Simulation summary

orthorhombic dinickel silicide, +1% strain applied along the [100] axis / GGA-PBEsol / atomic volume 10.7 Å³/atom; vs measured: unstrained Ni2Si (Pnma): volume = 10.92 Å³/atom (diffraction)
In₄GaAl₂P₇ [No. 160], +1.5% strain applied along the [112̄0] axis / SevenNet-0+D3(BJ) (machine-learned potential) / strain energy Es 1.218 meV per atom / uniaxial stress (+ tensile, − compressive) 1.135 GPa
GaCl₃ (gallium(III) chloride), atomically thin sheet / DFT-LDA / conduction band minimum below the vacuum level 4.07 eV
tetragonal BaTiO3 [P4mm], -1% uniaxial strain along [001] / GGA-PBE / mean lateral strain ε_lat 0.213 %
BN (boron nitride) [No. 216], -1.5% strain applied along the [111] axis / GGA-PBEsol / atomic volume 5.8 Å³/atom; vs measured: unstrained BN (F-43m): volume = 5.91 Å³/atom (diffraction)
In₃Cu₅O₄ [No. 6], P = 6 GPa / GGA-PBEsol / atomic volume 13.6 Å³/atom
Ba3VF10 [Cmcm] / PBE+U / maximum atom-resolved spin moment 1.040 μB
Al₆N₅P [No. 156] / GGA-PBEsol / atomic volume 11.7 Å³/atom
InOBr (indium oxybromide) [No. 70] / GGA-PBE / atomic volume 18.9 Å³/atom
Hf3N2 [R3m], +1.6% biaxial strain in the (10-10) plane / CHGNet 0.3.0 (machine-learned potential) / atomic volume 14.3 Å³/atom
MgHgS2 [R3m], on the lattice of MgCdS2 / GGA-PBE (remark: without LO-TO splitting) / top zone-centre optical mode 328 cm^-1
SbVSe₄, atomically thin sheet / GGA-PBE / work function 5.30 eV
NiZnAl₂ [No. 11], +1% isotropic strain within the (010) plane / GGA-PBE / distance from Ni to its farthest first-shell neighbor 2.889 angstrom / relative change in the (010) interplanar spacing -1.182 %
Ba₃Ga₃Si₂VO₁₄ [No. 150] / SevenNet-0 (machine-learned potential) / elastic stiffness c44 49.21 GPa / ν (Hill average) 0.308 / longitudinal wave velocity of the polycrystalline aggregate 5.544 km s⁻¹ / polycrystalline transverse sound velocity 2.919 km s⁻¹ / Debye temperature from elastic constants 399.9 K
Ta₃SbSe₁₀ [No. 99] / GGA-PBEsol / density 4.034 g/cm3 / mean distance to the closest neighbouring atom 2.442 angstrom / a 6.697 angstrom / cell length c 13.35 angstrom / mean bond length between the Se site and its 2 nearest neighbours 2.532 angstrom
FeOsBi₂I₂ [No. 10], +3% isotropic strain within the (100) plane / GGA-PBE / net magnetic moment μ 0.33 Bohr magnetons per atom